First-principles data

PBEsol run on rock salt caesium chloride (001) in Fm3̄m, 10.3 Å slab finished: calculated electronic band gap = 4.74 eV [experiment: bulk CsCl (CsCl type, Pm-3m): band gap = 8.3 eV (mostly low-temperature values)]
PBE+rVV10L run on orthorhombic lead monoxide, 2D sheet, 1-layer finished: calculated electronic band gap = 2.65 eV [experiment: bulk PbO (Pbcm): band gap = 2.7 eV (at an unstated temperature)]
r2SCAN run on caesium iodide in Fm3̄m finished: calculated electronic band gap = 4.42 eV [experiment: CsI (Pm-3m): band gap = 6.0 eV (approximate, undoped)]
HSE06@PBE run on GeSiO₄ (010) in Cc, 4.4 Å slab finished: calculated electronic band gap = 6.08 eV
HSE06@PBE run on orthorhombic tin(II) selenide in Pnma finished: calculated electronic band gap = 0.98 eV [experiment: band gap = 0.9 eV (orthorhombic)]
r2SCAN run on SnHfO3 in R-3, sheet, 2 layers finished: calculated electronic band gap = 2.91 eV
r2SCAN+rVV10 run on beta-InSe in P63/mmc, sheet, 2 layers finished: calculated electronic band gap = 1.43 eV [experiment: InSe (P63/mmc): band gap = 1.34 eV (as the energy of the lowest free exciton, at 17 K, by optical absorption, on a single crystal)]
HSE06 run on PbCdTe₂ (101̄0) in R3̄m, 7.8 Å slab finished: calculated electronic band gap = 1.40 eV